formula; symmetry; system; functional; remark; result; experiment
ordered Sn0.0625Ge0.1875Si0.75; R3m; -; PET-MAD-S 1.6 (machine-learned potential); -; bulk modulus B_0 80 GPa; -
YGa2Al2N5; Cm; -; PBE; doubtful; hole effective mass (harmonic mean over directions) 0.677 m_e; -
NaNbO2; P63/mmc; -; r²SCAN; -; cell volume per atom 11 Å3/atom; volume 11.01 Å³/atom (diffraction)
ordered Cd0.5Zn0.5S; Pm; +0.75% biaxial strain in the (001) plane; PBE+D3(BJ); -; electron effective mass m* 0.15 m_e; -
RePd9; P-6m2; on the lattice of ReRu9; LDA; -; "average nearest-neighbour interatomic distance 2.615 Å; mean distance between the palladium site and the 12 closest atoms 2.656 Å"; -
CdMnTi2O6; R3; -; RPBE; -; cell volume per atom 12 Å3/atom; -
TaPO5; C2/c; -; PBEsol; -; cell volume per atom 13 Å3/atom; TaPO5 (P21/c): volume 14.08 Å³/atom (diffraction)
lithium auride; I41/amd; -; PBEsol; -; formation energy -0.5 eV atom⁻¹; -